At the DFT-r2SCAN level, MgZn4O5 (Immm, no. 71) (under biaxial strain of +2% in the (001) plane) shows an average volume per atom of 9.9 Å³ per atom.

At the PBEsol+SOC level, Cs2LiCrF6 (P-3m1) shows a total magnetic moment per atom of 0.30 μ_B/atom.

According to DFT-r2SCAN, KAlSeS (C2, no. 5) has an average volume per atom of 28.5 Å³ per atom.

According to DFT (LDA), Ti6C (P-31m, no. 162) (with the lattice vectors of Hf6C) has a density of states within about 0.2 eV of the Fermi energy of 1.308 states/eV per atom.

According to DFT-HSE06, Y2W (I4/mmm) has an enthalpy of formation of 0.62 eV per atom.

At the optB88-vdW level, Ag4In4S6TeSe (P1, no. 1) shows an electron effective mass m* of 0.07 m0.

At the BEEF-vdW level, Sc4CdCu2Zn (R-3m, no. 166) ((0001) biaxial strain, ε_∥ = +1.5%, ε_⊥ = 0) shows a density of states within about 0.2 eV of the Fermi energy of 0.973 states/eV per atom.

At the MACE-MPA-0 (machine-learned potential) level, MgSn3 (Pm-3m, no. 221) shows a softest optical mode frequency at q = 0 (negative if unstable) of 30.94 cm⁻¹.

According to DFT-r2SCAN, Sc4AlSeS2 (P2/m, no. 10) has a bulk modulus of 84 GPa.

At the HSE06+D3 level, C14H14N4O6 (P-1, no. 2) (-1.2% strain applied along the [010] axis) shows an average volume per atom of 8.9 Å³ per atom. Experiment gives unstrained C14H14N4O6 (P-1) a volume of 8.87 Å³/atom (100 K, diffraction).

According to GFN1-xTB (tight binding), Ge7C (P-43m, no. 215) (remark: without LO-TO splitting) has a top zone-centre optical mode of 311 cm⁻¹.

At the DFT-HSE06 level, MnTiSb2 (P-3m1) shows a density of states within about 0.2 eV of the Fermi energy of 0.228 states/eV per atom, a spin polarisation in the vicinity of the Fermi level of -15.90 %, a Hill shear modulus of 42.09 GPa, an aggregate Young's modulus Y (VRH) of 105.0 GPa, a single-crystal elastic constant C11 of 112.1 GPa and a single-crystal elastic constant C12 of 47.93 GPa.

At the SevenNet-0 (machine-learned potential) level, Cu4Se (P-421c, no. 114) shows a maximum phonon frequency at Γ (simulation cell) of 245.1 cm⁻¹.

At the DFT-r2SCAN level, Fe2Pt2PdNi (P4mm, no. 99) (remark: doubtful: it includes the strain energy of another functional's geometry) shows an enthalpy of formation of -0.18 eV per atom.

At the rev-vdW-DF2 level, Sc3SbSe2Te4 (Pm, no. 6) shows a lowest photon energy hν with α ≥ 10 μm⁻¹ of 1.463 eV, a R at 589 nm of 46.41 %, an index of refraction at 589 nm of 4.168, an index of refraction at 193 nm of 1.572 and a 193 nm extinction coefficient of 1.661.

At the EAM (force field) level, MgZrAu (P4/nmm, no. 129) shows an average volume per atom of 21.2 Å³ per atom.

According to DFT (LDA), WPt2Ni2 (C2/m, no. 12) has a density of states within about 0.2 eV of the Fermi energy of 0.791 states/eV per atom.

At the DFT-r2SCAN level, BaCaMn8As4 (P2/m, no. 10) (remark: doubtful: the cells may be in different spin or electronic states, so their differences needn't come from the stated change) shows a density of states within about 0.4 eV of the Fermi energy of 0.409 states/eV per atom, a spin polarisation in the vicinity of the Fermi level of -41.82 % and a largest local magnetic moment (spin contribution) of 4.105 Bohr magnetons.

At the DFT-HSE06 level, RbOsBr6 (R-3m, no. 166) (pressurized to 1 GPa) shows a largest local magnetic moment (spin contribution) of 2.208 Bohr magnetons.

At the rev-vdW-DF2 level, Cs2NaNF6 (Fm-3m) (at 6 GPa) shows a hole effective mass (harmonic mean over directions) of 6.200 m0.

At the BLYP level, Ca2MnSe3 (Cmcm) (spins alternating (001) planes) shows a total magnetic moment per atom of 0.00 μ_B/atom.

According to DFT-PBEsol, Sr2LuInTe4 (P2/m, no. 10) has a softest optical mode frequency at q = 0 (negative if unstable) of 38.86 cm⁻¹.

According to AM05, VNi7Ge2 (I4/mmm, no. 139) (pressurized to 6 GPa) has a density of states within about 0.2 eV of the Fermi energy of 0.414 states/eV per atom.

According to DFT-PBEsol, CaLiGe (P63/mmc) (remark: doubtful) has a density of states within about 0.2 eV of the Fermi energy of 0.503 states/eV per atom.